At the MEAM (force field) level, L10 CoNi [P4/mmm] (at 5 GPa) shows a V/N of 10.8 Å3/atom. At the PBE level, Mo [Im-3m] shows a crystal density of 10.07 g/cm^3, a mean distance to the closest neighbouring atom of 2.739 Å, an a of 3.163 Å and a ⟨d⟩ from the Mo site to its 8 NNs of 2.739 Å. In experiments on Mo (Im-3m), the density is 10.22 g/cm³ (bcc, 293 K) and a = 3.147 Å (bcc, powder, 298 K, filings annealed 1000 C for 3 h). At the PBEsol level, spinel cadmium gallium oxide (+1% biaxial strain in the (001) plane, other dimensions held) shows a strain energy of 1.788 meV atom⁻¹ and an average in-plane normal stress (+ tensile, − compressive) of 3.118 GPa. At the PBE level, La2Ni2In [Pbam] shows a V/N of 23.0 Å3/atom. At the LDA level, ordered In2S2.5Se0.5 [C2] (+1% uniaxial strain along [100]) shows a first-shell In bond distance (max.) of 2.734 Å and an average lateral strain of -0.368 %. According to PBE+rVV10L, Pb3SnTi2O9 [Cm] has an electron effective mass m* of 1.24 m_e. At the r2SCAN level, TaWN2 [P3m1] (-2% uniaxial strain along [0001]) shows an electronic DOS in a window of about ±0.2 eV centered on the Fermi energy of 0.657 states/eV per atom, a mean Fermi velocity ⟨v_F⟩ of 3.050 10⁵ m/s, a strain energy of 4.673 meV atom⁻¹ and a σ (uniaxial, tension positive) of -6.076 GPa. According to r2SCAN, 1T-TiSe2 [P-3m1] (+3% biaxial strain in the (0001) plane) has a calculated band gap of 0.00 eV. Measurements on unstrained TiSe2 (1T, normal state (1x1x1), P-3m1) find a band gap of 0.08 eV (300 K, ARPES). At the r2SCAN level, ZnSnPSb [Pmm2] (on the lattice of ZnSnPAs) shows a mean distance to the closest neighbouring atom of 2.406 Å and a ⟨d⟩ from the Sb site to its 4 NNs of 2.598 Å. At the r2SCAN level, Fe6GaSn [P-6m2] (spins ferromagnetic) shows an electronic DOS in a window of about ±0.2 eV centered on the Fermi energy of 0.525 states/eV per atom, a spin polarisation near the Fermi level of -29.34 % and a largest single-site spin moment (m_max) of 2.596 μ_B. According to LDA, Ge8SSe4Te3 [Pm] (+3% uniaxial strain along [010]) has a calculated band gap of 0.58 eV. At the PBE level, HfZr2GeO8 [Cm] shows a V/N of 13.6 Å3/atom.